Calculated properties

Q: What does HSE06+D3(BJ) give for C8H12 [C2/c]?
A: The calculated minimum direct band gap is 7.200 eV.

Q: What does r²SCAN give for Mg2YSbO6 [R3] (constrained to the Mg2YBiO6 lattice)?
A: The calculated minimum direct band gap is 4.109 eV.

Q: What does HSEsol give for CdSiO3 [P21/c] (under uniaxial strain of -2% in the [010] direction)?
A: The calculated minimum direct band gap is 4.331 eV.
As measured, unstrained CdSiO3 (P21/c) has a band gap of 5.1 eV (powder, 10 K, synchrotron UV-VUV luminescence excitation edge).

Q: What does GLLB-SC give for Sr2CaGa2P4 [P1] (+0.5% uniaxial strain along [100])?
A: The calculated minimum direct band gap is 2.342 eV.

Task: estimate the HSE06 result for PtS2O8 [C2/m].
Answer: calculated minimum direct band gap 3.719 eV and median optical excitation energy 10.09 eV

Q: What does DD-r2SCANH give for Al5Ga3N8 [C222] (+0.75% uniaxial strain along [100])?
A: The calculated minimum direct band gap is 4.328 eV.

Q: What does GGA-PBEsol give for TeS3O8 [C2]?
A: The calculated minimum direct band gap is 2.385 eV.

Q: What does GW (G0W0@r2SCAN) give for Mg2SnS4 [I-42m]?
A: The calculated minimum direct band gap is 4.389 eV.
As measured, Mg2SnS4 (orthorhombic, Pnma) has a band gap of 2.05 eV (approximate).